LiBiO3 in R-3c; PBE0@PBE; computed band gap: 2.5 eV [expt.: LiBiO3 (Pccn): optical gap = 1.8 eV (diffuse reflectance)]
ordered W0.75Mo0.25S2 in P-6m2; r2SCAN+rVV10 (remark: doubtful: it includes the strain energy of another functional's geometry); formation energy: -1.0 eV/atom
Mg2SnBr6, 2D sheet; PBEsol; lattice constant a: 3.916 Å; unit-cell edge length b: 21.00 Å; average nearest-neighbour interatomic distance: 2.704 Å; distance between the outermost atomic planes: 3.282 Å; distance from tin to the closest atom in its first coordination shell: 2.951 Å; d_max from Sn to its first coordination shell: 2.963 Å
Ti3Nb3Al2C4 in P-3m1; SevenNet-l3i5 (machine-learned potential); lowest optical-branch frequency at the BZ center (negative for an imaginary mode): 48.24 cm-1
Ga5AlN6 in P3m1; AM05; cell volume per atom: 11 Å3/atom
calcite-type ZnCO3, uniaxial strain ε = +0.5% along [1-100]; PET-MAD-S 1.6 (machine-learned potential); cell volume per atom: 9 Å3/atom [expt.: unstrained ZnCO3 (R-3c): volume = 9.39 Å³/atom (diffraction)]
ordered Ge0.8Sn0.2Se in I4/mmm; PBEsol; theoretical density: 5.909 g/cm^3; average nearest-neighbour interatomic distance: 2.733 Å; lattice constant a: 3.999 Å; lattice parameter c: 28.26 Å; average distance from the Ge site to its 6 nearest neighbors: 2.818 Å
CsCrF3 in C2/m; PBEsol (remark: doubtful); hole effective mass (harmonic mean over directions): 8.674 m₀
tetragonal SrC2 in I4/mmm, +3% axial strain along [110] at fixed cross-section; PBEsol+D4; computed minimum direct band gap: 2.262 eV
ordered Na0.5Li2.5P in P3m1; LDA; computed band gap: 0.9 eV
BiNbO4 in P-4m2; WC (remark: doubtful); CBM effective mass: 0.63 m₀
TaMoW2 in F-43m; PBEsol; cell volume per atom: 16 Å3/atom
Pb2CuIn in P4/mmm; PBE; electronic density of states near the Fermi level (within about 0.2 eV): 0.415 states/eV per atom; Fermi-surface average of vF: 9.766 10⁵ m/s
B2 CoFe, under 3 GPa pressure; PBE; magnetization M: 2.3 μB/atom [expt.: Fe0.5Co0.5 (Pm-3m) at ambient pressure: saturation moment per atom = 2.42 μB (magnetization)]
Al2CS in R3m, +2% axial strain along [11-20] at fixed cross-section; LDA; average nearest-neighbour interatomic distance: 2.024 Å; distance from carbon to the closest atom in its first coordination shell: 1.894 Å; d_max from C to its first coordination shell: 2.025 Å
Sr2FeOsO6 in P4/mmm; PET-OMat-S (machine-learned potential) (remark: without LO-TO splitting); ω_max(Γ): 733 cm-1